* ordered Sc₀.₅In₀.₅N (space group Pmn2₁): DFT-r2SCAN magnetic moment 0.00 μB per atom
* SrCaSn2N4 (space group R-3m): evGW0 calculated bandgap 2.41 eV
* Na₂MnTeO₆ (space group P3̄1c): r²SCAN+U calculated bandgap 3.07 eV
* LiRhIrGa₄ (space group P4/mmm): DFT-r2SCAN calculated density 9.17 g/cm³, energy relative to competing phases 37 meV/atom, cohesive energy per atom 4.16 eV per atom, DOS at EF 0.37 per eV per atom
* Na₂CuF₄ (space group P2₁/c): r²SCAN+rVV10 V/N 11.8 A^3/atom; vs lab value: volume 12.26 Å³/atom (diffraction)
* V₃B₂ (space group P4/mbm): DFT-r2SCAN V/N 9.8 A^3/atom; vs lab value: volume 10.02 Å³/atom (diffraction)
* CaNH (space group Cmcm): DFT-PBE heat of formation -0.76 eV per atom
* lutetium monotelluride (LuTe) (space group P6̄m2), spin-unpolarized: DFT-r2SCAN heat of formation -1.26 eV per atom
* MnTiF6 (space group Fm-3m): r²SCAN+U maximum local magnetic moment 4.26 Bohr magnetons, saturation magnetization 0.00 T, FM stabilisation energy against the most favourable competing order -2 meV per magnetic atom
* Cs₃CuFeO₄ (space group C2/c): DFT-r2SCAN heat of formation -1.39 eV per atom
* CsCO2N4 (space group P-1): DFT-HSE06 calculated bandgap 2.68 eV
* NiMnO(AsO₄) (space group C2/c): r²SCAN+U (remark: the magnetic order is undecided) maximum local magnetic moment 3.44 Bohr magnetons, saturation magnetization 0.25 T, FM stabilisation energy against the most favourable competing order -8 meV per magnetic atom
* Si₂O₃Cl₂ (space group P321): r²SCAN+rVV10 calculated density 1.80 g/cm³, energy relative to competing phases 36 meV/atom, cohesive energy per atom 5.44 eV per atom
* GdRh₂GeSi (space group I4mm): DFT-PBE heat of formation -1.00 eV per atom
* Cr₃TeI₇ (space group P3m1): r²SCAN+rVV10 maximum local magnetic moment 3.13 Bohr magnetons, saturation magnetization 0.29 T, FM stabilisation energy against the most favourable competing order 3 meV per magnetic atom
* Li4CrBr6F (space group F-43m): r²SCAN+U magnetic moment 0.00 μB per atom
* TiMn (space group Pm-3m): DFT-r2SCAN V/N 13.9 A^3/atom
* Be(HCO3)(OH) (space group Cc): DFT-HSE06 V/N 9.5 A^3/atom
* Sr2PuRuO6 (space group I4/m): DFT-r2SCAN calculated density 7.38 g/cm³, energy relative to competing phases 41 meV/atom, cohesive energy per atom 5.70 eV per atom
* Sr₂EuSnS₄ (space group P2/m): DFT-HSE06 calculated direct band gap 1.73 eV
* Al₂(BO₃)F₃ (space group R32): DFT-HSE06 calculated bandgap 8.95 eV
* AgMg₂AlS₄ (space group I4̄): DFT-r2SCAN V/N 22.0 A^3/atom
* Cs₂PdI₄ (space group P4/mmm): DFT-HSE06 calculated direct band gap 2.27 eV, calculated energy gap including spin-orbit interaction 1.78 eV
* KBa₄Bi₃O (space group I4/mcm): r²SCAN+rVV10 heat of formation -1.49 eV per atom